With BEEF-vdW, we obtain for MoNbPtTi in F-43m, No. 216 a cell volume per atom of 16.4 Å³/atom.
With r²SCAN, we obtain for Pd2AuIn in P4/mmm a cell volume per atom of 16.7 Å³/atom.
Calculations on AuCa2Ni3 in R-3m, No. 166 with HSE yield a cell volume per atom of 16.8 Å³/atom.
Calculations on NbNi3 in Pmmn (-0.8% biaxial strain in the (010) plane) with HSE yield a cell volume per atom of 11.8 Å³/atom. Experiment gives unstrained NbNi3 (Pmmn) a volume of 12.44 Å³/atom (diffraction).
Calculations on potassium metatantalate in Pm-3m, No. 221 with LDA yield a cell volume per atom of 12.3 Å³/atom. When it is measured, the volume is 12.69 Å³/atom (298 K, diffraction).
Calculations on GeS2Se6Sn3 in P3m1, No. 156 (uniaxially strained by +2.4% along [1-100]) with r2SCAN+D3(BJ) yield a cell volume per atom of 24.9 Å³/atom.
With HISS, we obtain for Br2ClI3Rb2Zr in Cm, No. 8 (uniaxially strained by +3% along [001]) a cell volume per atom of 40.4 Å³/atom.
With r²SCAN, we obtain for CoMgNi3Sc in R3m, No. 160 a cell volume per atom of 13.3 Å³/atom.
Calculations on Eu3Sn2Se2Te3 in R3m with GGA-PBEsol yield a cell volume per atom of 30.0 Å³/atom.
Calculations on scandium monosilicide in Pnma, No. 62 with GGA-PBEsol yield a cell volume per atom of 17.6 Å³/atom.
With LDA, we obtain for Al2AsCuTe2 in I-4m2, No. 119 a cell volume per atom of 25.1 Å³/atom.
With PET-MAD-S 1.6+D3(BJ) (machine-learned potential), we obtain for K5H4F in Immm a cell volume per atom of 20.8 Å³/atom.
With GGA-PBEsol, we obtain for ordered Cs0.5Rb0.5Te in Pmc21, No. 26 ((001)-plane biaxial strain: +1%) a cell volume per atom of 40.8 Å³/atom.
Calculations on C6NbTa3Ti2 in P3m1, No. 156 with LDA yield a cell volume per atom of 10.5 Å³/atom.
Calculations on Bi3In4Sb in P-43m, No. 215 with rev-vdW-DF2 yield a cell volume per atom of 38.4 Å³/atom.
With r²SCAN, we obtain for AlK3P2 in Ibam, No. 72 ((001)-plane biaxial strain: +1.6%) a cell volume per atom of 29.6 Å³/atom. When unstrained AlK3P2 (P-1) is measured, the volume is 29.67 Å³/atom (diffraction).
With r²SCAN, we obtain for LaPRu in P63/mmc, No. 194 a cell volume per atom of 20.6 Å³/atom.
With PET-OMat-S (machine-learned potential), we obtain for AlGa2P3 in I-4m2, No. 119 a cell volume per atom of 20.9 Å³/atom.
With r²SCAN, we obtain for RbN3 in R-3m a cell volume per atom of 23.5 Å³/atom.
Calculations on H2MgO2 in Cm with optB86b-vdW yield a cell volume per atom of 7.8 Å³/atom. As measured, H2MgO2 (P-3m1) has a volume of 8.20 Å³/atom (diffraction).
With GGA-PBEsol, we obtain for Al2As3PSr3 in C2, No. 5 (uniaxially strained by -1.2% along [100]) a cell volume per atom of 25.6 Å³/atom.
Calculations on Mo2PtRh in Cmmm, No. 65 with GGA-PBEsol yield a cell volume per atom of 14.6 Å³/atom.
Calculations on Hf2Ir6Pt3Zr in C2/m, No. 12 ((001)-plane biaxial strain: -0.75%) with HSEsol yield a cell volume per atom of 14.9 Å³/atom.
With PET-MAD-S 1.6 (machine-learned potential), we obtain for CdTe3Zn2 in Cmc21, No. 36 a cell volume per atom of 30.6 Å³/atom.